{"formula": "HgIn", "sg": "R-3m", "xc": "DFT-PBE", "DOS near EF (about ±0.4 eV) [states/eV per atom]": 0.437}
{"formula": "Zn2STe", "sg": "R3m", "case": "(11-20) surface, 6.2 Å film", "xc": "PET-MAD-S 1.6+D3(BJ) (machine-learned potential)", "specific surface energy [J/m2]": 0.50}
{"formula": "AlBN2", "sg": "P3m1", "case": "(11-20) surface plane, film thickness 8.6 Å", "xc": "DFT-PBEsol", "E_vac − E_VBM [eV]": 5.17}
{"formula": "HfSn2GeO8", "sg": "Imm2", "xc": "DFT-PBEsol", "calculated max. energy gap near EF [eV]": 1.375, "calculated occupied-unoccupied gap [eV]": 1.375}
{"formula": "Ge3Si", "sg": "P3m1", "xc": "DFT-PBEsol", "lattice parameter along the a axis [angstrom]": 3.960, "lattice constant c [angstrom]": 19.59}
{"formula": "Ag3Al", "sg": "I4/mmm", "case": "(100) surface plane, film thickness 8.0 Å", "xc": "DFT-PBEsol", "remark": "doubtful: the k-mesh, or the interpolation on it, may be too coarse", "DOS near EF (about ±0.2 eV) [states/eV per atom]": 0.385}
{"formula": "Li6GeMoO8", "sg": "P2", "xc": "DFT-PBE", "lattice parameter along the a axis [angstrom]": 4.973, "lattice parameter b [angstrom]": 6.083, "lattice constant c [angstrom]": 5.076, "angle β between the conventional lattice vectors a and c [deg]": 107.7}
{"formula": "NbSn2", "sg": "Fddd", "case": "antimony on the tin site (site 2 of 2), 12.5% Sb doping", "xc": "DFT-PBEsol", "DOS near EF (about ±0.4 eV) [states/eV per atom]": 0.494}
{"formula": "Pb6Te2SSe3", "sg": "Cm", "xc": "DFT-r2SCAN", "hole eff. mass (directional harmonic avg.) [mₑ]": 0.392, "enthalpy of mixing ΔH_mix from the Cm end members Pb2SSe and Pb2TeSe [meV per atom]": 9.642}
{"formula": "hexagonal CsMgCl3", "case": "neutral magnesium vacancy, 30-atom supercell, referenced to the pure elements", "xc": "DFT (LDA)", "remark": "doubtful: it includes the strain energy of another functional's geometry", "formation enthalpy [eV]": 8.15}
{"formula": "SnGeO4", "sg": "P21/c", "case": "(001) surface, 10.3 Å film", "xc": "rigid-ion Morse (force field)", "specific surface energy [J/m2]": 1.95}
{"formula": "Ge3Si3P4As2", "sg": "Cm", "case": "sheet, 1 layer thick", "xc": "r2SCAN+D3(BJ)", "calculated E_gap [eV]": 1.87}
{"formula": "CoNi", "sg": "R-3m", "case": "(11-20) surface plane, film thickness 6.1 Å", "xc": "r2SCAN+rVV10", "remark": "doubtful: it includes the strain energy of another functional's geometry", "specific surface energy [J/m2]": 2.80}
{"formula": "2H-ZnS", "case": "(10-10) surface plane, film thickness 6.6 Å", "xc": "DFT-r2SCAN", "specific surface energy [J/m2]": 0.48}
{"formula": "Pd2Al", "sg": "Pnma", "case": "(010) surface plane, film thickness 4.1 Å", "xc": "SevenNet-0 (machine-learned potential)", "specific surface energy [J/m2]": 1.48}
{"formula": "Sn2Ge2TeSe7", "case": "sheet", "xc": "DFT-r2SCAN", "remark": "doubtful", "electron affinity χ [eV]": 5.71}
{"formula": "SnTe", "sg": "R-3m", "case": "sheet, 2-layer-thick film", "xc": "HSEsol", "remark": "doubtful: the step to a band edge, which was taken from another method's bands, may not hold here", "calculated minimum direct band gap [eV]": 0.447, "measured": "SnTe (ferroelectric distorted rock salt, 1 unit cell thick, Fm-3m): band gap = 1.5 eV (few layers, film, 0.63 nm, (001) face, 4.7 K, scanning tunneling spectroscopy)"}
{"formula": "hexagonal InN", "case": "neutral indium vacancy, 36-atom host supercell", "xc": "DFT-r2SCAN", "net spin magnetisation per cell [μB]": 3.074, "largest local magnetic moment (spin contribution) [μB]": 0.644}
{"formula": "C15 ZrZn2", "case": "neutral zirconium vacancy, 24-atom host supercell", "xc": "DFT-r2SCAN", "DOS near EF (about ±0.4 eV) [states/eV per atom]": 0.737}
{"formula": "rock-salt LiBr", "sg": "Fm-3m", "case": "Mn substituting for Li, 12.5% Mn", "xc": "PBE+U", "net spin magnetisation per cell [μB]": 5.969, "largest local magnetic moment (spin contribution) [μB]": 4.960}
{"formula": "Ba2ScTaO6", "sg": "Amm2", "xc": "RPBE", "orientationally averaged electronic relative permittivity εr,∞": 4.856}
{"formula": "Hg3ZnS2Te2", "sg": "Cm", "xc": "DFT-PBEsol", "average volume per atom [Å³/atom]": 27.9}
{"formula": "Ga2Al3As5", "sg": "Imm2", "xc": "TPSS", "calculated E_gap [eV]": 1.28}
{"formula": "MgCd5O6", "sg": "P31m", "xc": "SevenNet-0 (machine-learned potential)", "ΔEf [eV atom⁻¹]": -1.30}